Computed values

LaPt2As in I-42d, No. 122
functional: HSE06
volume: 25 Å3/atom

Pd4Co3Sn2 in C2/m, No. 12
functional: PBEsol
volume: 14 Å3/atom

Ni8Mg in I4/mmm, No. 139
functional: PBEsol
transverse elastic wave velocity in the polycrystal: 3.308 km s⁻¹
Debye temperature from elastic constants: 495.3 K

Sr3In2O4Te2 in R-3m, No. 166, under an applied pressure of 3 GPa
functional: rVV10
a-axis lattice constant: 3.633 Å
cell length c: 57.15 Å
density ρ: 6.191 g/cm3
mean distance to the closest neighbouring atom: 2.670 Å
minimum first-shell coordination distance d_min of Sr: 2.532 Å
longest Sr bond length in the first coordination shell: 2.571 Å

In3Al2P3Sb2 in Imm2, No. 44
functional: HSE06
calculated Eg^dir: 1.162 eV
median photon energy of the optical transitions: 4.451 eV

Ti2W2CoAl7 in Imm2
functional: PBEsol+DMFT
maximum long-time d-shell magnetic moment in the paramagnetic phase: 0.377 μB
largest instantaneous d-shell moment m_inst: 1.627 μB
effective mass enhancement: 1.191

HfZrTi2Nb4Ge4 in Amm2, at 4 GPa
functional: r2SCAN
volume: 17 Å3/atom

TaIrCo4 in F-43m, No. 216, (001) biaxial strain, ε = -0.75%
functional: PBEsol
density ρ: 14.32 g/cm3
mean distance to the closest neighbouring atom: 2.434 Å
minimum first-shell coordination distance d_min of Co: 2.295 Å
longest Co bond length in the first coordination shell: 2.337 Å
strain perpendicular to the (001) plane: 0.681 %

FeIn2 in Fddd, No. 70, in the OsIn2 lattice
functional: PBEsol
D(E) averaged from about 0.2 eV below to about 0.2 eV above EF: 0.839 states/eV per atom
spin polarization ratio near the Fermi energy: -53.21 %
max. atomic spin moment ms: 2.024 μB

α-CTa2 in P-3m1
functional: PET-OMat-S (machine-learned potential)
volume: 14 Å3/atom
experiment: volume = 13.77 Å³/atom (293 K, diffraction)

Co2Ge3 in C2/c, No. 15
functional: r2SCAN
D(E) averaged from about 0.2 eV below to about 0.2 eV above EF: 0.395 states/eV per atom

WMoAs2Br2 in P3m1, No. 156, (0001) biaxial strain, ε = -1%
functional: DSH
calculated E_gap: 0.9 eV